DFT results

[vdW-DF2] TaSTe (I-4m2): density of states N(E) averaged over approximately E_F ± 0.4 eV = 0.592 states/eV per atom
[DFT-PBEsol] MoPt2-type VNi2, biaxially strained by -0.5% in the (100) plane: density of states N(E) averaged over approximately E_F ± 0.4 eV = 0.859 states/eV per atom
[DFT-PBEsol] Mg2SnCdSe4 (P4/mmm), Ga substituting for Cd, 1 in 4: density of states N(E) averaged over approximately E_F ± 0.4 eV = 0.125 states/eV per atom
[DFT-r2SCAN] hexagonal Pd6Si2Ge (P-6): density of states N(E) averaged over approximately E_F ± 0.4 eV = 0.212 states/eV per atom
[DFT-PBEsol] CaCo2P2 (I4/mmm): density of states N(E) averaged over approximately E_F ± 0.4 eV = 0.634 states/eV per atom, spin polarization near the Fermi level = 14.08 %, max. atomic spin moment m_s = 0.510 Bohr magnetons [experiment: ordered moment 0.32 μB (for Co, by neutron diffraction, on a powder)]
[WC] tetragonal Hg2Ba4CoCuO8 (I4/mmm): density of states N(E) averaged over approximately E_F ± 0.4 eV = 0.353 states/eV per atom, spin polarization near the Fermi level = -67.50 %, max. atomic spin moment m_s = 1.549 Bohr magnetons
[DFT (LDA)] trigonal Nb2Se3Te (P3m1), Te_Se[0] center (site 2 of 3), +1% biaxial strain in the (0001) plane, 24-atom supercell: density of states N(E) averaged over approximately E_F ± 0.4 eV = 0.682 states/eV per atom
[DFT-PBE] rhombohedral GST124 (R-3m): density of states N(E) averaged over approximately E_F ± 0.4 eV = 0.464 states/eV per atom
[optB88-vdW] γ-TiAl (P4/mmm), W substituting for Ti, 1 in 16: density of states N(E) averaged over approximately E_F ± 0.4 eV = 0.803 states/eV per atom
[DFT (LDA)] trigonal SnSi2Ge3 (P3m1), O_i[0] center, supercell size: 24 atoms: density of states N(E) averaged over approximately E_F ± 0.4 eV = 0.069 states/eV per atom
[DFT-PBE] Hf2ZrTi2N5 (R-3m): density of states N(E) averaged over approximately E_F ± 0.4 eV = 0.359 states/eV per atom
[GFN1-xTB (tight binding)] TaSi4C5 (P3m1): density of states N(E) averaged over approximately E_F ± 0.4 eV = 0.277 states/eV per atom
[DFT-PBE] Zr10Al3Sb3 (P-62m), Ge substituting for Al, 1 in 6: density of states N(E) averaged over approximately E_F ± 0.4 eV = 0.662 states/eV per atom
[DFT-PBEsol] monoclinic NbWSe2S2 (Pm) (remark: doubtful): density of states N(E) averaged over approximately E_F ± 0.4 eV = 0.455 states/eV per atom
[DFT (LDA)] orthorhombic HfTa2Ge6 (hafnium tantalum germanide) (C222), V_Ta[0] center, supercell size: 36 atoms: density of states N(E) averaged over approximately E_F ± 0.4 eV = 0.315 states/eV per atom
[DFT-r2SCAN] γ-CuTi-type ZrAg, V_Ag[0] center, supercell size: 32 atoms: density of states N(E) averaged over approximately E_F ± 0.4 eV = 0.547 states/eV per atom